1. rutile VO2: PBEsol volume per atom 9.6 A^3/atom; vs experimental value: volume 9.77 Å³/atom (diffraction)
2. Co2NiPt2CuAl6 (space group Pmm2, #25): MACE-MPA-0 (machine-learned potential) volume per atom 12.9 A^3/atom